DFT results

PBEsol run on rhombohedral SrPd₄O₈ in R3̄m, +3% (0001) biaxial strain, out-of-plane dimension fixed finished: energy relative to the unstrained structure = 20.02 meV/atom, direction-averaged in-plane stress σ_ip (positive for tension) = 7.115 GPa
HSE06 run on monoclinic LaAg₅S₄ in C2/m finished: calculated bandgap energy = 1.16 eV
PBEsol run on tetragonal K₂NiCl₅ in I4mm finished: G_H = 6.18 GPa, modulus of elasticity (Hill average) = 16.37 GPa, C11 = 24.92 GPa, C12 = 11.51 GPa, C13 = 12.28 GPa, C33 = 19.49 GPa
PBEsol run on tetragonal HfWO₄ in P4/nmm, (001) biaxial strain, ε = +2% finished: volume = 10.5 Å³ per atom
r2SCAN run on trigonal Na₂SrSe₂ in P3̄m1 finished: C13 = 21.73 GPa, C33 = 54.98 GPa, C44 = 23.37 GPa, Hill-averaged Poisson ratio = 0.248, polycrystalline P-wave velocity = 4.215 km/s, polycrystalline shear wave velocity = 2.440 km/s
HISS run on rhombohedral Pd₂NiSn₄ in R3̄m, uniaxial strain ε = +1.5% along [11̄00] finished: volume = 19.9 Å³ per atom
TPSS run on monoclinic Na₂Au₂SeS₅ in C2 finished: hole conductivity effective mass (directional harmonic mean) = 1.109 m₀
PBEsol run on monoclinic CrAs₂ (chromium diarsenide) in C2/m finished: DOS within ~0.2 eV of E_F = 0.454 states/eV per atom
HSE06 run on Ag2CO3 in P21/m, +1% uniaxial strain along [001] finished: volume = 13.6 Å³ per atom; vs expt.: unstrained Ag2CO3 (P21/m): volume 12.57 Å³/atom (diffraction)
CAM-B3LYP run on orthorhombic Pb₂Cd₂S₃Se in Pmm2 finished: calculated E_g (direct) = 4.300 eV, median optical excitation energy = 8.130 eV
LDA run on Pb2MnTe4 in R-3m finished: net magnetization = 0.49 Bohr magnetons per atom
MS1 run on Y3Fe2B2N3 in I4/mmm, spins alternating (101) planes finished: net magnetization = 0.00 Bohr magnetons per atom
OFR2 run on trigonal W₃MoMn₈ in P3m1 finished: volume = 12.0 Å³ per atom
PET-OMat-S (machine-learned potential) run on ScTa6Nb2 in P-3m1, +1% uniaxial strain along [11-20] finished: energy relative to the unstrained structure = 0.593 meV/atom, σ (uniaxial, tension positive) = 1.022 GPa
PET-OMat-S (machine-learned potential) run on rhombohedral Co₂Cu₃ in R3̄m finished: G_H = 64.72 GPa, modulus of elasticity (Hill average) = 171.2 GPa, C11 = 280.1 GPa, C12 = 118.7 GPa, C13 = 92.76 GPa, C33 = 283.3 GPa
PBEsol run on orthorhombic FePt₂Mn in Pmmm (remark: not the ground state) finished: θ_D from the mean sound velocity = 330.9 K